Simulation summary

r2SCAN predicts that the Ca-Ag-Zn-Ga compound Ca2Ag4Zn3Ga (space group #115) has a theoretical band gap E_g of 0.00 eV.

HSE06 gives RbLi2As (space group Pmmn) a theoretical band gap E_g of 1.31 eV.

r2SCAN gives the Sr-Zn-In compound Sr2Zn5In (space group #63) a theoretical band gap E_g of 0.00 eV.

r²SCAN+rVV10 predicts that C3H6BrLiN2 (space group P21/c) has a theoretical band gap E_g of 4.79 eV.

HSE06 predicts that lanthanum gold selenide (La4AuSe3) (space group #13) has a theoretical band gap E_g of 0.00 eV.

HSE06 predicts that lanthanum niobium oxide (LaNb3O9) (space group #5) has a theoretical band gap E_g of 3.54 eV. Experimentally, LaNb3O9 (perovskite) has a band gap of 3.22 eV.

HSE06 predicts that strontium plutonium niobium oxide (SrPuNbO6) (space group #163) has a theoretical band gap E_g of 3.20 eV.

HSE06 gives VSbO2F6 (space group #2) a theoretical band gap E_g of 4.79 eV.

HSE06 gives barium molybdenum selenide (Ba2Mo15Se19) (space group #167) a theoretical band gap E_g of 0.00 eV. When it is measured, the band gap is 0 eV (rhombohedral In2Mo15Se19 type, a metal, no gap).

r²SCAN+U+rVV10 predicts that MoCs2Br2F4 (space group #139) has a theoretical band gap E_g of 2.13 eV.

HSE06 gives AgSO4 (space group #82) a theoretical band gap E_g of 1.90 eV.

r²SCAN+rVV10 predicts that C15H17N3 (space group #2) has a theoretical band gap E_g of 2.65 eV.

r²SCAN+rVV10 predicts that BHSe (space group #12) has a theoretical band gap E_g of 2.60 eV.

HSE06 predicts that calcium zirconium oxide (CaZrO3) (space group #148) has a theoretical band gap E_g of 6.53 eV.

r²SCAN+U gives FeAsO4 (space group Imma) a theoretical band gap E_g of 2.55 eV.

r²SCAN+rVV10 gives Sc2Ba3O5Br2 (space group #139) a theoretical band gap E_g of 4.29 eV.

HSE06 predicts that YZn3As3 (space group Ama2) has a theoretical band gap E_g of 0.78 eV.

HSE06 predicts that Cd2TeSe (space group #122) has a theoretical band gap E_g of 1.47 eV.

HSE06 predicts that barium gold vanadium selenide (BaAu2VSe4) (space group #23) has a theoretical band gap E_g of 0.47 eV.

HSE06 gives BaAg2GeSe2S2 (space group C2) a theoretical band gap E_g of 1.30 eV.

r2SCAN gives the Y-Rh-Au compound Y8RhAu2 (space group #12) a theoretical band gap E_g of 0.00 eV.

r²SCAN+U predicts that potassium sodium uranium bromide (K2NaUBr6) (space group #14) has a theoretical band gap E_g of 2.63 eV.

r2SCAN predicts that CuRbCl2F (space group #140) has a theoretical band gap E_g of 1.19 eV.

HSE06 predicts that strontium cadmium iridium oxide (Sr2CdIrO6) (space group #12) has a theoretical band gap E_g of 2.00 eV.

HSE06 predicts that La4O4Se3 (space group #38) has a theoretical band gap E_g of 2.24 eV. In experiments on it, the band gap is 1.9 eV (powder, diffuse reflectance).

HSE06 predicts that UYPo4 (space group #44) has a theoretical band gap E_g of 0.00 eV.

HSE06 gives CsOH (space group #62) a theoretical band gap E_g of 5.43 eV.

r²SCAN+rVV10 predicts that barium lanthanum protactinium sulfide (Ba2LaPaS6) (space group #14) has a theoretical band gap E_g of 2.29 eV.

HSE06 predicts that PdSbS (space group #29) has a theoretical band gap E_g of 0.00 eV.

r2SCAN gives strontium calcium mercury fluoride (SrCa2HgF8) (space group #47) a theoretical band gap E_g of 3.88 eV.

HSE06 gives K4BeO3 (space group P-1) a theoretical band gap E_g of 3.49 eV.

r2SCAN gives Nd7Co6Al7 (space group P4/mbm) (remark: 4f levels left out) a theoretical band gap E_g of 0.00 eV.